- C8H4N2 (space group P21/c, #14), under an applied pressure of 3 GPa: DFT-r2SCAN calculated min. direct gap 3.149 eV
- Bi2Sb4Se9 (space group P-1): DFT (LDA) (remark: doubtful: the gap is so narrow that the bands may be crossed or inverted) calculated min. direct gap 0.074 eV
- Sr3CdO4 (space group Pm-3m, #221): DFT (LDA) calculated min. direct gap 0.708 eV
- C7H5NO5 (space group P-1, #2), +1.6% isotropic strain within the (100) plane: HSE06+D3 calculated min. direct gap 3.653 eV, hole conductivity effective mass (directional harmonic mean) 2.794 mₑ, strain-induced change in total energy 0.144 meV/atom, mean biaxial stress (tension positive) 0.244 GPa
- LuBiC3N6 (space group R3), +2% biaxial strain in the (0001) plane: r²SCANh calculated min. direct gap 4.055 eV
- PbB2HfO6 (space group R-3, #148): HSEsol calculated min. direct gap 5.648 eV, hole conductivity effective mass (directional harmonic mean) 1.462 mₑ
- C14H12N2O4 (space group P-1, #2): HSE06+D3(BJ) calculated min. direct gap 4.059 eV
- CaInI3 (space group P21/m, #11): DFT-HSE06 calculated min. direct gap 3.558 eV, hole conductivity effective mass (directional harmonic mean) 0.694 mₑ
- Y2ScAlO6 (space group R-3, #148): mBJ calculated min. direct gap 5.691 eV
- cadmium carbodiimide (space group R-3m, #166): DFT-HSE06 calculated min. direct gap 3.695 eV
- ordered Na0.75Li0.25GaC (space group P-6m2, #187): DFT-HSE06 calculated min. direct gap 0.875 eV, hole conductivity effective mass (directional harmonic mean) 0.572 mₑ
- In2Al4AsPSb4 (space group Cm, #8), applied [001]–[010] shear of +2.25%: DFT-HSE06 calculated min. direct gap 0.257 eV
- ordered CdSe0.2Te0.8 (space group I-4, #82): HSE06@PBE calculated min. direct gap 1.380 eV; vs expt.: CdSe0.2Te0.8 (alloy, F-43m): band gap 1.43 eV (photoluminescence)
- CsInBiH (space group P3m1, #156), under biaxial strain of +2% in the (0001) plane, other dimensions fixed: DFT-HSE06 (remark: doubtful) calculated min. direct gap 0.350 eV
- Pd2TeSeO6 (space group Cm, #8): DFT-HSE06 calculated min. direct gap 2.677 eV, hole conductivity effective mass (directional harmonic mean) 2.182 mₑ
- BaScAgSe3 (space group P21/m, #11), -0.8% isotropic strain within the (001) plane: SCAN0 calculated min. direct gap 2.488 eV
- Cd5OTe4 (space group I-4m2, #119): evGW0@PBEsol calculated min. direct gap 1.057 eV
- hafnium(IV) oxide (space group Pbcn, #60): DD-RSH-CAM calculated min. direct gap 7.563 eV; vs expt.: HfO2 (phase not stated): smallest direct gap 5.9 eV
- BaSrZr2As4O16 (space group C2/m), +3.6% shear strain between [010] and [001]: DFT-HSE06 calculated min. direct gap 5.507 eV
- C12H10Cl2ZnN2O4 (space group P-1, #2), same cell size and shape as C12H10Cl2HgN2O4: HSE06+D3(BJ) calculated min. direct gap 4.077 eV, hole conductivity effective mass (directional harmonic mean) 3.480 mₑ
- BT2 (space group Pnma, #62), +1.5% isotropic strain within the (100) plane: DFT-r2SCAN calculated min. direct gap 3.450 eV
- TlBiF6 (space group R-3, #148): HSEsol calculated min. direct gap 3.005 eV
- ordered Ga0.75Al0.25P0.25As0.75 (space group Pmm2, #25), uniaxially strained by +1.5% along [100]: DFT-HSE06 calculated min. direct gap 1.885 eV, strain-induced change in total energy 1.820 meV/atom, uniaxial tensile stress (negative in compression) 1.896 GPa
- Hf2PtS6 (space group R-3, #148), under an applied pressure of 2 GPa: HSE06+D3(BJ) calculated min. direct gap 2.251 eV, median optical transition energy E_med 4.630 eV